| Formula | Symmetry | Case | Theory | Remark | Theoretical band gap [eV] | measured |
|---|---|---|---|---|---|---|
| CuPt-ordered In0.5Ga0.5As | R3m | (0001) in-plane biaxial strain of +2.4% | PBEsol | doubtful: the gap is so narrow that the bands may be crossed or inverted | 0.13 | In0.5Ga0.5As (alloy, F-43m): band gap = 0.72 eV (polycrystal, 300 K, direct, n = 5e16 to 2.5e18 cm-3, photoconductivity) |
| ordered SrHf0.5Zr0.5O3 | P4/mcc | - | vdW-DF-cx | - | 3.81 | - |
| ZrSiO4 | R-3m | at 6 GPa | HSE06@PBE | - | 5.23 | ZrSiO4 (I41/amd) at ambient pressure: band gap = 7.1 eV (estimate from synchrotron-excited luminescence spectra) |
| Ga3PAs2 | Imm2 | - | PBE0@PBE | - | 2.37 | - |
| ordered Si0.625Ge0.375 | P-43m | -0.75% [110] uniaxial strain | GW (G0W0 from PBEsol) | - | 0.80 | - |
| NiCuAl2 | P4/mmm | (001) in-plane biaxial strain of +4.5% | PBEsol | - | 0.00 | - |
| GeSi3C4 | P3m1 | -1% biaxial strain in the (0001) plane | HSE06@PBE | - | 2.86 | - |
| ordered Ge0.75Si0.25 | P-6m2 | +1% [0001] uniaxial strain | HSE06 | - | 0.67 | - |
| PbHfO3 | P4mm | - | HSE06 | - | 3.30 | PbHfO3 (perovskite, Pbam): band gap = 3.4 eV (optical measurement) |
| NaScF4 | P-6 | (11-20) in-plane biaxial strain of +2% | r2SCAN | - | 6.58 | - |
| LaAl2B | P6222 | [11-20] axis strained by +2%, remaining dimensions unchanged | PBE | - | 0.00 | - |
| Cu3SbS4 | I-43m | - | r2SCAN | - | 0.55 | Cu3SbS4 (famatinite, I-42m): band gap = 0.74 eV (298 K) |
| K3ClI2 | P-3m1 | (11-20) in-plane biaxial strain of -1.2% | PBE0 | - | 5.54 | - |
| RuWC2 | P3m1 | - | r2SCAN | - | 0.00 | - |
| cubic Cs3Sb | Fm-3m | - | GW (G0W0 from PBEsol) | - | 1.68 | band gap = 1.6 eV (DO3) |
| GaAlO3 | P21 | - | HSE06@PBE | - | 5.18 | GaAlO3 (alloy, R-3c): band gap = 6.45 eV (film, XPS energy-loss onset) |
| InBN2 | P-4m2 | +1% [110] uniaxial strain | revPBE | - | 0.68 | - |
| Hf2SSe3 | P3m1 | -1.5% biaxial strain in the (0001) plane, other dimensions held | B3LYP | - | 1.17 | unstrained Hf2SSe3 (alloy, P-3m1): band gap = 1.35 eV (300 K, optical absorption edge) |
| Sc3C2I | P-3m1 | - | HSE06 | - | 1.03 | - |
| ordered In0.4Al0.6Sb | R3m | - | HSEsol | - | 1.23 | - |
| BHfN2Cl | I-4m2 | - | GW (G0W0 from PBE) | - | 4.15 | - |
| Li2Co3Ni3C2 | P-4m2 | keeping the Mg2Co3Ni3C2 lattice | PBEsol | - | 0.00 | - |
| Pt5Pd3Si8 | Pm | at 4.5 GPa | PBEsol | - | 0.00 | - |
| CrMoO6 | Pm | keeping the WMoO6 lattice | r2SCAN | doubtful | 0.87 | - |